First-principles data

At the r²SCAN+rVV10 level, germanium(IV) sulfide [Ibam] shows a volume of 25.8 Å³/atom. When GeS2 (I-42d) is measured, the volume is 22.88 Å³/atom (diffraction).
At the DFT (r2SCAN) level, NiAl32Sb32 [P-43m] shows a volume of 29.0 Å³/atom.
According to DFT (r2SCAN), Zn₂Hf₅N₄ [P6₃/mmc] has a volume of 13.3 Å³/atom.
At the DFT (r2SCAN) level, Sc₁₀Zr₂Co₄N [P-1] (without spin polarization) shows a volume of 18.9 Å³/atom.
At the r²SCAN+rVV10 level, KNa₂Th₂Mg₄P₄N₂Cl [I4/mmm] shows a volume of 21.0 Å³/atom.
According to DFT (r2SCAN), Sc₃O [R-3m] has a volume of 18.9 Å³/atom.
According to DFT-PBEsol, Ir3Pt5P3 [I41md] has a volume of 14.7 Å³/atom.
At the DFT (LDA) level, ScPdSn [F-43m] shows a volume of 20.4 Å³/atom.
According to DFT (r2SCAN), thallium(I) tungstate [C2] has a volume of 19.7 Å³/atom.
According to hybrid DFT (HSE06), MgAs₂O₆ [C2/c] has a volume of 12.9 Å³/atom.
According to DFT (r2SCAN), SrCdHf₂O₆ [P4₂/nmc] has a volume of 13.0 Å³/atom.
At the DFT-PBEsol level, Pd₆InBBi [F-43m] shows a volume of 15.5 Å³/atom.